* trigonal Zn5CdS4Se2 (P3m1): PBE elastic Debye temperature 290.7 K
* monoclinic AlGaIn2Sb4 (Cm): PET-MAD-S 1.6+D3(BJ) (machine-learned potential) elastic Debye temperature 220.9 K
* cubic perovskite KMnF3 (Pm-3m): r2SCAN elastic Debye temperature 417.8 K [experimental value: Debye temperature = 408.7 K (perovskite, single crystal, 298 K, from elastic constants, from Hill average velocities, ultrasonic pulse)]
* orthorhombic OsAs2 (Pnnm), on the lattice of FeAs2: r2SCAN elastic Debye temperature 494.2 K
* rhombohedral NbNaO3 (R3c): MACE-MPA-0 (machine-learned potential) elastic Debye temperature 436.7 K
* tetragonal PtSi (P4/nmm): PBEsol elastic Debye temperature 351.1 K
* Ti3Ga (I4/mmm): PET-OMat-S (machine-learned potential) elastic Debye temperature 412.9 K [experimental value: Ti3Ga (P63/mmc): Debye temperature = 430 K (polycrystal, calorimetric, specific heat)]
* monoclinic AlGa6Sb2As5 (Cm): PET-OMAD-S (machine-learned potential) elastic Debye temperature 292.6 K